Q: What does r2SCAN give for FrPtF6 (space group R-3m) (+2% biaxial strain in the (0001) plane)?
A: The crystallographic density Dx is 5.687 g/cm3, the average nearest-neighbor distance is 2.075 angstrom, the shortest F–X distance (X in the first shell) is 1.900 angstrom and the longest F bond length in the first coordination shell is 1.900 angstrom.

Task: estimate the LDA result for silver(I) telluride (space group P6_3/mmc, no. 194) (remark: without LO-TO splitting).
Answer: ω_max(Γ) 123 cm^-1

Task: estimate the r2SCAN result for CuO (space group P42/mmc) (+1.5% biaxial strain in the (100) plane).
Answer: unit cell dimension c 5.199 angstrom, crystallographic density Dx 6.059 g/cm3, average nearest-neighbor distance 1.940 angstrom, shortest O–X distance (X in the first shell) 1.934 angstrom, longest O bond length in the first coordination shell 1.958 angstrom and (100) out-of-plane strain -1.437 %
Experiment gives unstrained CuO (C2/c) a density of 6.35 g/cm³ (298 K).

Q: What does MS1 give for In2AlAs3 (space group P-3m1) (remark: doubtful)?
A: The average DOS within approximately ±0.2 eV of the Fermi level is 0.474 states/eV per atom.

Task: estimate the PBEsol result for Sc3RuAl3Sn2 (space group P-62m).
Answer: average DOS within approximately ±0.2 eV of the Fermi level 0.339 states/eV per atom, G_VRH 57.48 GPa, Young's modulus (Voigt–Reuss–Hill average) 143.0 GPa, C11 151.9 GPa, C12 53.74 GPa and C13 66.95 GPa

Task: estimate the PBEsol result for AgAu2Cu5 (space group Cmmm, no. 65).
Answer: calculated band gap 0.00 eV

Task: estimate the PBEsol result for RbAgZrF6 (space group P312).
Answer: average volume per atom 20.1 Å³ per atom

Task: estimate the PBEsol result for HfPd2O6 (space group P-31m, no. 162) (remark: without LO-TO splitting).
Answer: ω_max(Γ) 723 cm^-1

Q: What does HSE06 give for blue gold (AuIn2) (uniaxial strain ∥ [111]: -0.8%)?
A: The calculated band gap is 0.00 eV.
Experiment gives unstrained AuIn2 (Fm-3m) a band gap of 0 eV (a metal, no gap).

Task: estimate the r2SCAN result for CaZnSi (space group C2/m) (on the lattice of CaZnAl).
Answer: ρ(300 K) 58.9 μΩ-cm

Q: What does PBEsol give for CsLuSSe (space group R3m, no. 160)?
A: The G_VRH is 25.45 GPa, the Young's modulus (Voigt–Reuss–Hill average) is 63.85 GPa, the C11 is 75.79 GPa, the C12 is 26.00 GPa and the C13 is 23.62 GPa.

Task: estimate the PBEsol result for Sr2LaRu3O9 (space group P-3m1, no. 164).
Answer: E_form -1.94 eV atom⁻¹

Task: estimate the r2SCAN result for In3Sc2Os (space group P4/mmm, no. 123).
Answer: crystallographic density Dx 7.806 g/cm3, average nearest-neighbor distance 2.969 angstrom, lattice parameter a 3.194 angstrom, unit cell dimension c 13.03 angstrom and average of the 12 shortest interatomic distances from the In site 3.325 angstrom

Q: What does LDA give for Mg2STe (space group R3m)?
A: The calculated minimum direct band gap is 1.291 eV.

Q: What does r²SCAN+rVV10 give for copper(II) carbodiimide (space group P2_1/c, no. 14)?
A: The aggregate shear-wave velocity VS is 2.857 km/s and the Debye temperature (elastic) is 443.7 K.

Task: estimate the PBEsol result for TiBiTe2 (space group P-6m2, no. 187).
Answer: average volume per atom 28.1 Å³ per atom

Task: estimate the LDA result for Pb2ZnSnTe4 (space group R-3m).
Answer: K0 52 GPa

Task: estimate the PET-OMat-S (machine-learned potential) result for AuCu I (uniaxial strain ∥ [110]: -1%).
Answer: wavenumber of the lowest-lying optical phonon at the Brillouin zone centre (negative if imaginary) 141.7 cm^-1

Task: estimate the PBEsol result for Zr2Pb2CGe3 (space group Pmm2) (remark: without LO-TO splitting).
Answer: ω_max(Γ) 587 cm^-1

Task: estimate the PBEsol+D3 result for LaGeN2F (space group Cmcm, no. 63) (uniaxial strain ∥ [100]: -1.6%).
Answer: average volume per atom 15.0 Å³ per atom

Q: What does HSE06+BSE give for YScIn2N4 (space group R-3m, no. 166)?
A: The refractive index n at 589 nm with electron-hole interaction is 2.978.

Q: What does MACE-MPA-0 (machine-learned potential) give for BAl4Sb5 (space group I-4)?
A: The G_VRH is 23.81 GPa, the Young's modulus (Voigt–Reuss–Hill average) is 62.80 GPa, the C11 is 83.14 GPa, the C12 is 40.79 GPa, the C13 is 47.66 GPa and the C33 is 81.32 GPa.

Q: What does HSE12s+SOC give for TiAuIn2 (space group P4/mmm, no. 123) (remark: without LO-TO splitting)?
A: The ω_max(Γ) is 237 cm^-1.

Q: What does PBEsol give for ScSi2TaO8 (space group I-4, no. 82)?
A: The average volume per atom is 9.3 Å³ per atom.

Q: What does r2SCAN give for VGaRu2 (space group P4/mmm, no. 123) (remark: without LO-TO splitting)?
A: The ω_max(Γ) is 272 cm^-1.

Task: estimate the optB88-vdW result for Ba2Sb (space group I4/mmm) (-1.5% uniaxial strain along [110], other dimensions held) (remark: doubtful).
Answer: average DOS within approximately ±0.2 eV of the Fermi level 0.622 states/eV per atom

Task: estimate the LDA result for MgIrGa (space group I4mm).
Answer: E_form -0.40 eV atom⁻¹

Q: What does HSE06 give for BaZn3Al (space group I4mm, no. 107)?
A: The average volume per atom is 23.1 Å³ per atom.

Q: What does PET-OMat-S (machine-learned potential) give for TaW2NbP4 (space group P-6m2, no. 187) (remark: without LO-TO splitting)?
A: The ω_max(Γ) is 429 cm^-1.

Task: estimate the LDA result for MgRuSn (space group Pmmm, no. 47).
Answer: average volume per atom 19.5 Å³ per atom

Task: estimate the r2SCAN result for AuZnAl4 (space group I4_1/amd, no. 141).
Answer: average volume per atom 17.6 Å³ per atom

Task: estimate the HSE06 result for Ti3MoIr2 (space group Cmmm).
Answer: calculated band gap 0.00 eV